DFT results

Formula & Space group & Case & Theory & Remark & Result & experiment \\
\hline
ScNbSi2 & Pmn21 & -1.2% biaxial strain in the (010) plane & PET-MAD-S 1.6 (machine-learned potential) & - & volume 16.1 A^3/atom & - \\
In$_2$S$_3$ & P6$_1$ & on the lattice of In2Se3 & HSE06@PBE & - & theoretical VBM–CBM gap 2.56 eV & unstrained In2S3 (I41/amd): band gap 2.1 eV \\
AlB$_4$N$_5$ & Cm & at 4 GPa & rev-vdW-DF2 & - & a-axis length 9.663 Å; lattice parameter b 2.595 Å; lattice parameter c 8.121 Å; density ρ 2.700 g/cc; ⟨d$_{NN}$⟩ 1.464 Å; minimum first-shell distance around Al 1.725 Å & - \\
wurtzite CdO & P63mc & - & r2SCAN & - & volume 16.4 A^3/atom & CdO (Fm-3m): volume 12.94 Å³/atom (diffraction) \\
ordered ZnSe$_{0.25}$Te$_{0.75}$ & I$\bar{4}$2m & - & PET-MAD-S 1.6 (machine-learned potential) & - & volume 27.0 A^3/atom & - \\
NbTaO$_5$ & P2$_1$/m & - & r2SCAN+rVV10 & doubtful: it includes the strain energy of another functional's geometry & E$_{form}$ -3.04 eV atom⁻¹ & - \\
NiFe & P4/mmm & on the lattice of FePd & r2SCAN & - & net magnetic moment μ 1.90 μB per atom & unstrained Fe0.5Ni0.5 (alloy, Fm-3m): saturation moment per atom 1.65 μB (magnetisation) \\
ReMoWS$_6$ & - & atomically thin sheet, +1.2% uniaxial strain in its plane, at right angles to a shortest lattice vector & r2SCAN & - & electron work function 4.42 eV & - \\
WMoSi4 & P2 & - & PET-OMat-S (machine-learned potential) & - & bulk modulus B$_0$ 205 GPa & - \\
ordered PdGe$_{0.5}$Si$_{0.5}$ & Pmn2$_1$ & - & PET-OMat-S (machine-learned potential) & - & volume 15.8 A^3/atom & - \\
InNa3O2 & Pmmm & - & SevenNet-0 (machine-learned potential) & - & isotropic shear modulus μ (Hill approximation) 19.12 GPa; Hill Young's modulus E$_H$ 48.10 GPa; maximum phonon frequency at Γ (simulation cell) 372.9 cm⁻¹; ν$_H$ 0.258; v$_L$ (polycrystal) 4.181 km s⁻¹; S-wave velocity of the polycrystalline material 2.389 km s⁻¹ & - \\
half-Heusler SnPtTh & - & - & PBEsol & - & bulk modulus B$_0$ 120 GPa & - \\